Calculated properties

compound & symmetry & system & theory & remark & result & measured \\
\hline
TaW$_{7}$ & C2/m, no. 12 & +0.8% strain applied along the [100] axis & DFT-r2SCAN & - & calculated band gap 0.00 eV & - \\
NdS$_{3}$ & Cmcm, no. 63 & at 2 GPa & BEEF-vdW & - & density of states within about 0.2 eV of the Fermi level 0.324 states/eV per atom; spin polarisation near the Fermi level 44.96 %; largest spin moment on one atom 2.874 μB & - \\
CuHg2GaSe4 & Fmm2 & - & PET-OMat-S (machine-learned potential) & - & volume 26.4 Å³/atom & - \\
Y$_{4}$HfRh$_{5}$ & P4/mmm, no. 123 & +1.5% strain applied along the [001] axis & PET-OMat-S (machine-learned potential) & - & volume 19.7 Å³/atom & - \\
tetragonal rutile VO$_{2}$ & - & +3% strain applied along the [110] axis & DFT-r2SCAN & - & density of states within about 0.2 eV of the Fermi level 0.469 states/eV per atom; spin polarisation near the Fermi level 100 %; largest spin moment on one atom 1.180 μB; energy relative to the unstrained cell 11.66 meV/atom; uniaxial stress, positive in tension 12.53 GPa & - \\
ZrTiIr$_{4}$Cu$_{2}$ & P4/mmm, no. 123 & +2% equibiaxial strain in (100), other strain components zero & MACE-MPA-0 (machine-learned potential) & - & energy relative to the unstrained cell 18.48 meV/atom; mean in-plane stress, positive in tension 9.512 GPa & - \\
Pt3Pd2Cu & P-3m1 & at 3 GPa & vdW-DF3-opt2 & - & density of states within about 0.2 eV of the Fermi level 1.524 states/eV per atom & - \\
SiO$_{2}$ & Cc, no. 9 & -0.75% isotropic strain within the (001) plane & Tersoff (force field) & - & volume 15.7 Å³/atom & unstrained SiO2 (Cc): volume = 14.74 Å³/atom (diffraction) \\
Zr2TiPd2Ni2As4 & Pm & +3% biaxial strain in the (001) plane & PET-OMat-S+D3(BJ) (machine-learned potential) & - & energy relative to the unstrained cell 20.27 meV/atom; mean in-plane stress, positive in tension 6.344 GPa & - \\
In2ZrSe3 & P21/m & -1.2% biaxial strain in the (010) plane & HLE16 & doubtful: the gap is so narrow that the bands may be crossed or inverted & calculated smallest direct gap 0.055 eV & - \\
Fe4Co4PtNi & Amm2 & - & DFT-PBEsol & - & volume 11.2 Å³/atom & - \\
GeSi$_{7}$ & R$\bar{3}$m, no. 166 & +1.6% isotropic strain within the (0001) plane & GFN1-xTB (tight binding) & - & density of states within about 0.2 eV of the Fermi level 0.711 states/eV per atom; energy relative to the unstrained cell 6.893 meV/atom; mean in-plane stress, positive in tension 2.869 GPa & - \\
PbHg4S5 & I4/mmm & - & DFT-r2SCAN & doubtful: two programs disagree under PBEsol & lattice constant c 27.58 Å & - \\
Hf2CrIr2CuGa2 & P-4m2 & - & DFT-PBEsol & - & net magnetic moment 0.21 μB/atom & - \\
cubic perovskite AgTaO$_{3}$ & - & - & DFT (LDA) & - & elastic constant C44 57.67 GPa; Poisson's ratio (Hill average) 0.325; longitudinal speed of sound in a polycrystal 6.261 km/s; transverse speed of sound in a polycrystal 3.188 km/s; elastic Debye temperature 465.6 K & - \\
IrCo4Ag & P3m1 & - & TPSS & - & density of states within about 0.2 eV of the Fermi level 0.792 states/eV per atom; spin polarisation near the Fermi level -31.80 %; largest spin moment on one atom 1.751 μB & - \\
BaZnSb$_{2}$ & I4/mmm, no. 139 & - & DFT-HSE06 & doubtful: it includes the strain energy of another functional's geometry & formation energy -0.73 eV/atom & - \\
Mo$_{4}$SeTe$_{7}$ & Pm, no. 6 & - & vdW-DF-cx & doubtful: it includes the strain energy of another functional's geometry & formation energy -0.25 eV/atom & - \\
C16H24Br4CuN2 & C2 & - & r²SCAN+D3(BJ) & - & formation energy -0.24 eV/atom & - \\
Ga$_{4}$Al$_{2}$P$_{3}$As$_{3}$ & Pm, no. 6 & +3.6% strain applied along the [100] axis & DFT-PBEsol & - & volume 21.9 Å³/atom & - \\
FeCoPt$_{2}$ & P4/mmm, no. 123 & cell parameters taken from MoCoPt$_{2}$ & DFT (LDA) & - & net magnetic moment 1.36 μB/atom & - \\
In3GaTeSe3 & R3m & -2.4% uniaxial strain along [11-20], other dimensions held & HSE06+D3 & - & mean distance to the nearest neighbour 2.636 Å; shortest distance from Se to its first shell of neighbours 2.522 Å; longest distance from Se to its first shell of neighbours 2.637 Å & - \\
MnMoO$_{4}$ & C2/c, no. 15 & - & PBEsol+DMFT & not the ground state & largest lasting moment of a d shell in the paramagnet 4.792 μB; largest instantaneous moment of a d shell 4.814 μB & - \\
TiNbMo3Al3 & Pmm2 & - & v2-sregTM & - & calculated band gap 0.00 eV & - \\
LaIrSn$_{2}$ & Cmcm, no. 63 & - & DFT-HSE06 & doubtful: it includes the strain energy of another functional's geometry & formation energy -0.82 eV/atom & - \\
Cd$_{5}$Cu & P4/mmm, no. 123 & - & DFT-PBEsol & without LO-TO splitting & highest zone-center phonon frequency 155 cm-1 & - \\
La3Co7Pd2 & R-3m & - & PBEsol+SOC & - & net magnetic moment 0.65 μB/atom & - \\
Sc$_{2}$CuAgO$_{4}$ & C2/m, no. 12 & - & DFT-r2SCAN & - & volume 13.3 Å³/atom & - \\
Ta$_{2}$Al$_{3}$Ti$_{2}$ & R$\bar{3}$m, no. 166 & - & OFR2 & - & volume 16.2 Å³/atom & - \\
CoPdAs & F$\bar{4}$3m, no. 216 & - & DFT (LDA) & - & density of states within about 0.2 eV of the Fermi level 0.795 states/eV per atom; mean Fermi velocity 3.185 10⁵ m/s; shear modulus (Hill average) 21.52 GPa; Young's modulus (Hill average) 62.24 GPa; energy relative to the P4/nmm structure 240.6 meV/atom; Poisson's ratio (Hill average) 0.446 & - \\
AgGaO$_{2}$ & Pna2$_{1}$, no. 33 & - & rSCAN & - & median energy of the optical transitions 6.719 eV & - \\
CsRb2ReO4 & P-42c & - & DFT-HSE06 & doubtful: it includes the strain energy of another functional's geometry & energy relative to the I-4 order 3.439 meV/atom & - \\